DFT results

compound, symmetry, case, lab value, method, remark, result
HfNbMn2, Fm-3m, "(110) surface, 8.7 Å film", -, HSE06, -, calculated band gap 0.00 eV
AgAlHg2Te4, I-42m, "Zn dopant on a Hg site (ZnHg), 1 in 8", -, r²SCAN, -, a 6.475 angstrom; length of lattice vector c 12.45 angstrom; average distance from the impurity site to the 4 nearest atoms 2.675 angstrom; volume change per atom -1.346 %
Na2RuF6, P-31m, "Rb substituting for Na, 1 in 6", -, BEEF-vdW, -, density of states N(E) averaged over approximately EF ± 0.4 eV 0.375 states/eV per atom; spin polarization near EF -97.61 %; total spin magnetic moment of the cell 6 μB; largest local spin magnetic moment μ_spin 1.567 μB
AgBa2Cu (010) surface, P21/m, 6.9 Å film, -, r²SCAN, -, average nearest-neighbor distance 2.990 angstrom; film thickness (nucleus to nucleus) 4.819 angstrom; minimum distance between any two atoms 2.629 angstrom
γ-Nb4N3, I4/mmm, -, -, WC, -, density of states N(E) averaged over approximately EF ± 0.4 eV 0.400 states/eV per atom
chalcopyrite AgAlS2, -, "Ru dopant on an Al site (RuAl), 1 in 10", -, PBEsol, -, total spin magnetic moment of the cell 1 μB; largest local spin magnetic moment μ_spin 0.501 μB
CdO3V, Pnma, -, "net moment = 0.2 μB/atom (roughly, at 2 K, by SQUID magnetometry, on a polycrystal)", r2SCAN+D3(BJ), -, magnetization M 0.20 Bohr magnetons per atom
Cs2KVCl6, Fm-3m, -, -, PBEsol+DMFT, -, maximum long-time d-shell magnetic moment in the paramagnetic phase 2.010 μB; largest equal-time local magnetic moment of any d shell 2.230 μB
Hg5S3Se3Zn, P3m1, "I dopant on a Se site (ISe) (site 1 of 3), 1 in 9", -, GAM, doubtful, substitution energy -0.24 eV
F2O6P2Sn, P-3, "ultrathin sheet, 1 layer", -, HSE06+D3, -, calculated direct band gap 7.099 eV
InPd2, Pnma, -, -, r²SCAN, -, average volume per atom 16.6 Å³/atom
Ba3Ca, P4/mmm, "neutral Ne in an interstitial position (Ne_i), 32-atom cell, Ca-rich", -, SG4, doubtful: it includes the strain energy of another functional's geometry, formation energy 0.99 eV